{"compound": "SrCaB₄C₄", "space_group": "P4/nbm, no. 125", "method": "DFT-PBEsol", "mean electron mass [electron masses]": 0.61}
{"compound": "Be2HgZnTeSe3", "space_group": "Cm", "system": "-1.6% biaxial strain in the (001) plane", "method": "DFT (r2SCAN)", "hole mass (harmonic mean over directions) [m_e]": 0.342, "energy relative to the unstrained cell [meV/atom]": 4.253, "mean in-plane stress, positive in tension [GPa]": -1.853}
{"compound": "Au8Zn3", "space_group": "C2/m", "method": "PET-OMat-S (machine-learned potential)", "volume [Å³ per atom]": 17.1}
{"compound": "NaCdPbSb (sodium cadmium lead antimonide)", "space_group": "F-43m, no. 216", "method": "vdW-DF3-opt2", "bulk modulus [GPa]": 34}
{"compound": "Ca2Pt2In", "space_group": "Immm", "method": "DFT (r2SCAN)", "volume [Å³ per atom]": 22.5}
{"compound": "intermetallic Ir₃Pt₄Cu", "space_group": "P4/mmm, no. 123", "method": "vdW-DF-cx", "remark": "doubtful: it includes the strain energy of another functional's geometry", "energy of formation [eV per atom]": 0.06}
{"compound": "CaAs (calcium arsenide)", "space_group": "P-62m, no. 189", "method": "HSE03", "calculated smallest direct gap [eV]": 1.422}
{"compound": "Na₂FeGeS₄", "space_group": "C2, no. 5", "system": "magnetic ordering: UUD", "method": "DFT (LDA)", "calculated band gap [eV]": 0.00}
{"compound": "Cd₂Hg₄Se₃S₃", "space_group": "P1, no. 1", "system": "+1% (010) biaxial strain", "method": "Stillinger-Weber (force field)", "energy relative to the unstrained cell [meV/atom]": 1.656, "mean in-plane stress, positive in tension [GPa]": 1.004}
{"compound": "ordered MoSe₁.₅Te₀.₅", "space_group": "P-1, no. 2", "system": "P-1-ordered, unlike-pair fraction 46%", "method": "rVV10", "calculated band gap [eV]": 0.00, "observed": "MoSe1.5Te0.5 (alloy, P63/mmc): optical gap 1.42 eV (1 layer, photoluminescence peak)"}
{"compound": "intermetallic YVNi₄", "space_group": "F-43m, no. 216", "method": "PET-OMat-S (machine-learned potential)", "remark": "not the ground state", "shear modulus (Hill average) [GPa]": 40.09, "Young's modulus (Hill average) [GPa]": 109.1, "elastic constant C11 [GPa]": 183.8, "elastic constant C12 [GPa]": 103.5, "elastic constant C44 [GPa]": 40.07, "Poisson's ratio (Hill average)": 0.360}
{"compound": "NpPt₂Ge₂ (neptunium platinum germanide)", "space_group": "I4/mmm, no. 139", "method": "LDA+SOC", "remark": "not the ground state", "density of states within about 0.2 eV of the Fermi level [states/eV per atom]": 1.795, "largest spin moment on one atom [μB]": 3.119, "largest orbital moment on one atom, in size [μB]": 3.275}